At the PBE+D3 level, a sheet of BiSb3SeTe5 [Cm] (1 layer) shows a valence band maximum below the vacuum level of 4.96 eV.
According to DFT (PBE), the (010) surface of BaS2 [C2/c] (7.2 Å film) has a surface energy γ of 0.60 J/m2.
At the DFT-LDA level, RbAlHf2S5O [Amm2] shows a formation energy per atom of -1.81 eV per atom.
According to HSE06 hybrid DFT, Sb at the Sn position (Sb_Sn) in PbSnF4 [C222_1] (substitution level 1/4) has a theoretical largest spacing between adjacent energy levels near the Fermi level of 3.286 eV and a theoretical gap between the highest occupied and lowest unoccupied levels of 0.000 eV. Experimentally, undoped PbSnF4 (fluorite, Fm-3m) has a band gap of 3.5 eV (quenched to room temperature).
At the PBE+D3(BJ) level, neutral S on the W site (S_W) in 2H-WSSe (supercell size: 24 atoms) shows a mean outward displacement of first-shell atoms from the defect site of 0.081 Å and a largest displacement magnitude among host-lattice atoms of 0.141 Å.
At the DFT (PBEsol) level, a (11-20) slab of B2NP [R3m] (7.2 Å thick layer) shows an E_vac − E_CBM of 4.92 eV.
According to WC, KLaTi2O6 [Fm-3m] has an effective mass of electrons of 0.54 m_e.
According to DFT (PBE), a neutral vacancy on the As sublattice (V_As) (next to 3 Al and 1 Ga) in CuPt-ordered Ga0.5Al0.5As (28-atom supercell, referenced to the pure elements) has a formation enthalpy of 3.90 eV.
At the rev-vdW-DF2 level, a (010) slab of Ga2S2Se [Cc] (9.8 Å thick layer) shows an E_vac − E_CBM of 4.67 eV.
At the DFT (PBEsol) level, face-centered cubic La shows a volume per atom of 33.7 Å³/atom. In experiments on La (Fm-3m), the volume is 37.13 Å³/atom (diffraction).
At the DFT (PBEsol) level, a (001) slab of orthorhombic NiGe (8.6 Å thick layer) shows a work function Φ of 4.56 eV.
At the EAM (force field) level, the (110) surface of CoPtNi [I4mm] (9.3 Å film) shows a surface energy γ of 2.42 J/m2.
At the DFT (PBEsol) level, B2Al2AsPSb2 [R3m] shows a ρ_calc of 4.432 g/cm³, an average nearest-neighbor distance of 2.188 Å, a lattice parameter a of 3.806 Å, a cell parameter along the c axis of 38.09 Å, an average distance from As to the nearest atom of 2.084 Å and an average distance from P to the nearest atom of 1.972 Å.
According to PET-MAD-S 1.6 (machine-learned potential), Na5Ag3Se4 [P-43m] has a S-wave velocity of the polycrystalline material of 1.942 km/s and a Debye characteristic temperature from elastic data of 224.7 K.
At the MACE-MPA-0 (machine-learned potential) level, a neutral S vacancy in zinc-blende CdS [F-43m] (32-atom cell, S-rich) shows a formation enthalpy of 2.68 eV.
At the PBE0@PBE level, a (10-10) slab of B4 ZnO (14.2 Å thick layer) shows a theoretical band-gap energy of 3.14 eV. Measurements on bulk ZnO (adamantine, P63mc) find a band gap of 3.3 eV (300 K).
According to DFT (PBEsol), a neutral vacancy on the O sublattice (V_O) (next to 1 Ge) in Hf2GeSiO8 [I-4] (24-atom supercell, referenced to the pure elements) (remark: doubtful: it includes the strain energy of another functional's geometry) has a formation enthalpy of 4.17 eV.
According to DFT (PBE), a (100) slab of matlockite-type BaFI [P4/nmm] (6.9 Å thick layer) has a valence band maximum below the vacuum level of 4.48 eV.
At the DFT (PBE) level, the (10-11) surface of Cu4Al [R-3m] (9.2 Å film) shows a surface energy γ of 1.20 J/m2.
According to rVV10, Ge4SOSeTe [Pm] has a formation energy per atom of -0.42 eV per atom.
According to DFT (PBEsol), TaSbNbAsO10 [Amm2] (remark: doubtful: it includes the strain energy of another functional's geometry) has a formation energy per atom of -1.88 eV per atom.
At the r2SCAN meta-GGA level, a (100) slab of RuPt [Pmn2_1] (6.8 Å thick layer) shows a surface energy γ of 2.62 J/m2.
At the DFT-LDA level, the (10-10) surface of NiZnSn2 [P-3m1] (14.4 Å film) shows a work function Φ of 4.54 eV.
According to HSE06 hybrid DFT, a (001) slab of diamond cubic Si (H-terminated 4.1 Å slab) has a valence band maximum below the vacuum level of 6.22 eV.
At the DFT (PBEsol) level, Ru2CSi [P21] shows a minimum distance between any two atoms of 2.019 Å.
According to DFT (PBEsol), a (100) slab of Au2Cu5 [C2/m] (13.1 Å thick layer) has an electronic DOS in a window of about ±0.2 eV centered on the Fermi energy of 0.297 states/eV per atom.
At the SevenNet-0 (machine-learned potential) level, Al2B2As3Sb [P1] shows a volume per atom of 19.3 Å³/atom.
According to PET-OMat-S (machine-learned potential), Ca3Zn6As3BiP2 [P31m] has a formation energy per atom of -0.58 eV per atom.
According to DFT (PBEsol), C substituting for N (site 1 of 2) in beta-Si3N4 [P63/m] (1 in 24) has a lattice parameter a of 7.671 Å, a cell parameter along the c axis of 2.906 Å, a mean dopant-site bond length (CN = 3) of 1.810 Å and a ΔV_atom/V_atom of 0.946 %.
At the DFT (PBE) level, Ti4Mo2AlSn [R-3m] shows an electronic DOS in a window of about ±0.4 eV centered on the Fermi energy of 0.639 states/eV per atom.
According to DFT (PBE), Pb3SnS4 [P4/mmm] has a lattice parameter a of 4.218 Å, a cell parameter along the c axis of 11.97 Å, a ρ_calc of 6.770 g/cm³, an average nearest-neighbor distance of 2.964 Å and an average bond length from S to its 6 closest atoms of 2.986 Å.
At the DFT (PBE) level, a neutral Se-on-S antisite (site 3 of 4) in a sheet of HfSn2S4Se2 (27-atom cell) (remark: doubtful) shows a valence band maximum below the vacuum level of 6.34 eV.